tin(IV) sulfide (SnS$_{2}$) (I$\bar{4}$2d) by PBE+D3(BJ) => minimum optical phonon frequency ω$_{min}$ at the Γ point (imaginary modes negative) 67.61 cm^-1
Ga$_{4}$Te$_{2}$SeS (P3m1) by MACE-MPA-0+D3(BJ) (machine-learned potential) => bulk elastic modulus 33 GPa
AlLuO3 (P-3m1) by GGA-PBEsol => enthalpy of formation -3.09 eV/atom
TaAl$_{2}$ (Fm$\bar{3}$m) by r2SCAN meta-GGA => average volume per atom 20.3 Å³/atom
TaMoSe$_{3}$Te (P3m1) by SCAN (remark: doubtful: it includes the strain energy of another functional's geometry) => enthalpy of formation -0.59 eV/atom
ScAlN2 (I41/amd), -0.8% biaxial strain in the (001) plane by GGA-PBEsol => average volume per atom 9.8 Å³/atom
Pb2HfSnO6 (Pmm2) by GGA-PBE => m$_{e}$* 0.43 m0
SnGe$_{3}$ (P$\bar{4}$m2), +1% biaxial strain in the (100) plane by DFT-LDA => density of states N(E) averaged over approximately E$_{F}$ ± 0.2 eV 0.039 states/eV per atom, elastic strain energy 2.073 meV per atom, mean in-plane stress σ$_{∥}$ (positive = tensile) 1.361 GPa
Li$_{4}$Ni$_{3}$AlO$_{8}$ (R$\bar{3}$m) by PBE+U => enthalpy of formation -1.89 eV/atom
InSc$_{3}$O$_{6}$ (Pm), at 2 GPa by r2SCAN meta-GGA => average volume per atom 12.5 Å³/atom
BAl$_{3}$N$_{4}$ (Pmm2) by GW (G0W0 from PBEsol) => calculated energy gap 4.29 eV
CoRuCu (P3m1) by GGA-PBEsol => enthalpy of formation 0.22 eV/atom
BaPd5 (P6/mmm) by GGA-PBEsol => density of states N(E) averaged over approximately E$_{F}$ ± 0.2 eV 0.894 states/eV per atom
L12 ZnPt$_{3}$ (Pm$\bar{3}$m) by GGA-PBEsol => average volume per atom 14.6 Å³/atom [observed: volume 14.75 Å³/atom (diffraction)]
Sc$_{3}$YB$_{2}$N$_{6}$ (Cm) by GGA-PBEsol => enthalpy of formation -1.34 eV/atom
HfWCoSi$_{2}$ (I$\bar{4}$m2) by GGA-PBEsol => average volume per atom 14.8 Å³/atom
Ba2SrTi3O9 (P4mm), +1.5% biaxial strain in the (100) plane by GGA-PBEsol => elastic strain energy 3.970 meV per atom, mean in-plane stress σ$_{∥}$ (positive = tensile) 3.391 GPa
In2SbAs (I212121) by PET-OMat-S (machine-learned potential) => average volume per atom 32.9 Å³/atom
zinc hexafluorostannate (ZnSnF$_{6}$) (Pm), +2% biaxial strain in the (100) plane, other dimensions held by PBE+D3(BJ) => calculated energy gap 1.76 eV
Ba$_{2}$ZrTiO$_{6}$ (P4/mmm), +2% biaxial strain in the (100) plane by rigid-ion Morse (force field) => elastic strain energy 11.34 meV per atom, mean in-plane stress σ$_{∥}$ (positive = tensile) 6.380 GPa
Ga4P3As (Amm2) by MACE-MPA-0+D3(BJ) (machine-learned potential) => bulk elastic modulus 83 GPa
T′-La-438, +2% biaxial strain in the (001) plane, other dimensions held by GGA-PBE => mean nearest-neighbour distance 2.191 Å, min. La–1NN distance 2.387 Å, d$_{max}$ from La to its first coordination shell 2.671 Å
Ni$_{3}$Cu$_{3}$Sn$_{2}$ (R$\bar{3}$m), at 7.5 GPa by GGA-PBE => ΔV/V$_{0}$ -4.750 %
Ba2ZrPbO6 (Fm-3m), -3% biaxial strain in the (001) plane by PET-OMat-S (machine-learned potential) => elastic strain energy 25.01 meV per atom, mean in-plane stress σ$_{∥}$ (positive = tensile) -9.088 GPa